With SevenNet-l3i5 (machine-learned potential), we obtain for Pt3Ag (Pmm2) a formation enthalpy of 0.03 eV/atom.
Calculations on silver tetracyanoborate (P4̄3m) with PET-OMAD-S (machine-learned potential) yield a formation enthalpy of 0.34 eV/atom.
Calculations on CaCoPdGe2 (I-4m2) with HSE06 yield a formation enthalpy of -0.62 eV/atom.
Calculations on IrPt₁₂Rh₃ (Imm2) with SCAN+rVV10 (remark: doubtful: it includes the strain energy of another functional's geometry) yield a formation enthalpy of 0.28 eV/atom.
Calculations on CuPtSrZn (R3m) with LDA (remark: doubtful: it includes the strain energy of another functional's geometry) yield a formation enthalpy of -0.42 eV/atom.
With PBEsol, we obtain for LuS₄Ta (P2/c) a formation enthalpy of -1.33 eV/atom.
Calculations on NiPt₂Sc (I4/mmm) with HSE06 (remark: doubtful) yield a formation enthalpy of -0.97 eV/atom.
With rev-vdW-DF2, we obtain for CrSiTe3 (R-3) a formation enthalpy of -0.13 eV/atom.
With PET-MAD-S 1.6+D3(BJ) (machine-learned potential), we obtain for cubic perovskite rubidium cadmium fluoride a formation enthalpy of -2.76 eV/atom.
With r2SCAN+D3(BJ), we obtain for SSc₄W₃ (Cmmm) a formation enthalpy of 0.30 eV/atom.
Calculations on C₄Hf₃Nb₂ (C2/m) with PET-MAD-S 1.6 (machine-learned potential) yield a formation enthalpy of -0.94 eV/atom.
Calculations on Ge₂Pt₃SiZr₃ (P6̄2m) with MACE-MPA-0 (machine-learned potential) yield a formation enthalpy of -0.96 eV/atom.
Calculations on Cd₂FN (Fd3̄m) with PBEsol yield a formation enthalpy of -0.45 eV/atom.
Calculations on LuAlTa2O8 (P2) with PBEsol yield a formation enthalpy of -3.12 eV/atom.
With PET-OMat-S (machine-learned potential), we obtain for Mg4La2AuAg (Pm) a formation enthalpy of -0.39 eV/atom.
With vdW-DF-cx, we obtain for GeZrO3 (R3m) a formation enthalpy of -2.60 eV/atom.
With AM05, we obtain for A15 PdV₃ (remark: doubtful: it includes the strain energy of another functional's geometry) a formation enthalpy of -0.14 eV/atom.
With PBEsol, we obtain for AsInSTe₂ (Imm2) a formation enthalpy of -0.06 eV/atom.
With HSE06+D3(BJ), we obtain for S₂V₅ (I4/mmm) a formation enthalpy of -0.72 eV/atom.
Calculations on NiPdSiSr (R3m) with LDA (remark: doubtful: it includes the strain energy of another functional's geometry) yield a formation enthalpy of -0.59 eV/atom.
With HSE06, we obtain for PdPt (Pmmn) (remark: doubtful: it includes the strain energy of another functional's geometry) a formation enthalpy of -0.03 eV/atom.
Calculations on lead metavanadate (P3̄1m) with TM yield a formation enthalpy of -2.11 eV/atom. In experiments on PbV2O6 (Pnma), the formation enthalpy is -2.121 eV/atom (room-temperature solution calorimetry).
With LDA, we obtain for tin niobate (C2/c) a formation enthalpy of -2.77 eV/atom.
With vdW-DF-C09, we obtain for Br₂Cl₂H₂LiRb (C2) (C2 ordered phase, 22% dissimilar pairs) (remark: doubtful: it includes the strain energy of another functional's geometry) a formation enthalpy of -1.44 eV/atom.
Calculations on Ca₂LaPdPt₂Sn₃ (Amm2) with HSE06 yield a formation enthalpy of -1.01 eV/atom.
With MS-PBEl, we obtain for Ti3VC2P2 (P-3m1) (remark: doubtful: it includes the strain energy of another functional's geometry) a formation enthalpy of -0.97 eV/atom.
Calculations on Ba₂H₂Se (I4/mmm) with PET-MAD-S 1.6 (machine-learned potential) yield a formation enthalpy of -1.31 eV/atom.
With RPA@r2SCAN, we obtain for Nb2Ga (I4/mmm) a formation enthalpy of -0.25 eV/atom.
With SOGGA, we obtain for Zr6RuSe (P-1) (remark: doubtful: it includes the strain energy of another functional's geometry) a formation enthalpy of -0.29 eV/atom.
With MS2, we obtain for Co₃Fe₂Ge (P3̄m1) (remark: doubtful: it includes the strain energy of another functional's geometry) a formation enthalpy of -0.31 eV/atom.
With PBEsol, we obtain for C₂NZr₃ (Immm) a formation enthalpy of -1.32 eV/atom.
With r2SCAN+rVV10, we obtain for ClN (P1̄) a formation enthalpy of -0.11 eV/atom.